Calculated properties

NbWS$_4$ (P$\bar{6}$m2), point defect Sb$_\text{W}$, site fraction 1/4 by rev-vdW-DF2 (remark: doubtful) -> density of states within about 0.4 eV of the Fermi energy 0.481 states/eV per atom
macedonite (PbTiO$_3$) by DFT-LDA -> V/N 12 Å^3/atom [observed: volume 12.62 Å³/atom (298 K, diffraction)]